DFT results

formula; symmetry; theory; result; expt.
Mn2FeTaO6; #146; DFT-HSE06; "theoretical least direct gap 2.71 eV; theoretical band gap with spin-orbit coupling 2.69 eV"; -
Ba2Ir3O8; #12; DFT-HSE06; theoretical least direct gap 1.39 eV; -
Sr2PBr; #166; DFT-HSE06; theoretical least direct gap 2.36 eV; -
AlTi2O5; Cmc21; r2SCANh; "theoretical least direct gap 1.13 eV; density 3.89 g/cm³; energy above competing phases 28 meV/atom"; -
RaVSe3; #36; DFT-HSE06; theoretical least direct gap 1.28 eV; -
BaP3; #12; DFT-HSE06; theoretical least direct gap 1.33 eV; -
orthorhombic perovskite sodium tantalate; #62; DFT-HSE06; "theoretical least direct gap 4.17 eV; theoretical band gap with spin-orbit coupling 4.06 eV; density 7.12 g/cm³; energy above competing phases -51 meV/atom"; optical gap 4.0 eV (at room temperature, from the onset of optical absorption), band gap 4.1 eV (orthorhombic, direct), density 7.119 g/cm³ (perovskite type, X-ray cell volume)
Sr3Ge2B6O16; #2; DFT-HSE06; "theoretical least direct gap 6.73 eV; theoretical band gap with spin-orbit coupling 6.61 eV"; -